crystal & symmetry & system & observed & theory & remark & result \\
\hline
Li$_{3}$PSSe$_{3}$ & No. 8 & - & - & LDA & - & formation energy -0.82 eV per atom \\
MgSc3Ru2 & P4/mmm & - & - & AM05 & - & density of states within about 0.2 eV of the Fermi level 0.627 states/eV per atom \\
Mg2InN & R-3m & - & - & GGA-PBEsol & - & volume 16.8 Å³ per atom \\
Cs$_{3}$RbBr$_{4}$ & No. 65 & - & - & GGA-PBEsol & - & bulk modulus 13 GPa \\
MgYGaGe$_{2}$ & No. 156 & - & - & MACE-MPA-0 (machine-learned potential) & - & formation energy -0.44 eV per atom \\
Sr$_{4}$S$_{2}$BrCl$_{3}$ & No. 8 & - & - & r²SCAN & - & formation energy -2.62 eV per atom \\
GeSi$_{5}$ & No. 44 & -0.75% uniaxial strain along [010] & - & GGA-PBEsol & - & energy relative to the unstrained cell 0.558 meV/atom; uniaxial stress, positive in tension -1.172 GPa \\
4Hb-TaS2 & P63/mmc & -1% biaxial strain in the (0001) plane & - & rVV10 & - & density of states within about 0.4 eV of the Fermi level 0.533 states/eV per atom; energy relative to the unstrained cell 2.800 meV/atom; mean in-plane stress, positive in tension -2.311 GPa \\
ScCuS$_{2}$ & No. 166 & - & ScCuS2 (P3m1): smallest direct gap 2.3 eV (optical absorption) & HISS & - & calculated smallest direct gap 3.840 eV \\
Ti$_{5}$MoCo$_{4}$ & No. 123 & +0.75% biaxial strain in the (110) plane & - & EAM (force field) & - & energy relative to the unstrained cell 1.238 meV/atom; mean in-plane stress, positive in tension 1.751 GPa \\
Hf3Se2S3Te & P1 & - & - & rVV10 & - & formation energy -1.39 eV per atom \\
CsTl$_{2}$BiF$_{6}$ & No. 146 & - & - & HISS+SOC & - & calculated band gap 5.39 eV \\
Rb$_{2}$O & No. 194 & - & - & GGA-PBEsol & doubtful & lattice constant c 14.49 Å \\
Pd$_{5}$Hg & No. 65 & - & - & GGA-PBEsol & - & bulk modulus 184 GPa \\
Cs2SnHgCl6 & R-3 & on the lattice of Cs2SnHgBr6 & - & GGA-PBEsol & - & calculated band gap 0.64 eV \\
Li$_{2}$MgCdBiSb & No. 25 & - & - & AM05 & doubtful: it includes the strain energy of another functional's geometry & formation energy -0.37 eV per atom \\
CaMgTe$_{2}$ & No. 166 & -1.2% biaxial strain in the (0001) plane & - & PBEsol on HSE06 bands + spin-orbit coupling & - & electron mobility at 300 K (mean over directions) 101.9 cm²/(V s); electron mobility at 300 K (in the strained plane, on average) 86.78 cm²/(V s); electron mobility at 300 K (normal to the strained plane) 132.2 cm²/(V s); hole mobility at 300 K (mean over directions) 50.95 cm²/(V s); hole mobility at 300 K (in the strained plane, on average) 60.23 cm²/(V s); hole mobility at 300 K (normal to the strained plane) 32.42 cm²/(V s) \\
CaAgLaGa & No. 216 & - & - & PET-OMat-S (machine-learned potential) & - & longitudinal speed of sound in a polycrystal 3.657 km/s; transverse speed of sound in a polycrystal 1.964 km/s; elastic Debye temperature 219.1 K \\
ZnP$_{2}$ & No. 33 & - & ZnP2 (P43212): volume 19.82 Å³/atom (diffraction) & PET-MAD-S 1.6 (machine-learned potential) & - & volume 19.7 Å³ per atom \\
antiperovskite Sr$_{3}$SnO & No. 221 & - & - & r2SCAN+D3(BJ) & - & volume 27.0 Å³ per atom \\
Al$_{2}$Co & No. 123 & - & - & HSE & - & bulk modulus 138 GPa \\
RuPtGeSi & Pmc21 & - & - & LDA & - & calculated band gap 0.00 eV \\
ZrW2Mo2C5 & P3m1 & - & - & MACE-MPA-0 (machine-learned potential) & - & lowest optical phonon at the zone centre (negative if imaginary) 64.90 cm⁻¹ \\
hexagonal CdS & - & +1% uniaxial strain along [11-20] & unstrained CdS (P63mc): thermal conductivity 20 W/(m K) (283 K, handbook value); unstrained CdS (greenockite, P63mc): thermal conductivity 14 W/(m K) (in the basal plane); unstrained CdS (wurtzite, P63mc): thermal conductivity 0.2 W/(cm K) (along c) & r²SCAN & - & lowest optical phonon at the zone centre (negative if imaginary) 41.96 cm⁻¹; mean lattice thermal conductivity at 300 K 14.55 W/(m K); lattice thermal conductivity across the c axis at 300 K 14.42 W/(m K); lattice thermal conductivity along the c axis at 300 K 14.80 W/(m K); mean lattice thermal conductivity at 300 K with a single isotope of each element 15.30 W/(m K) \\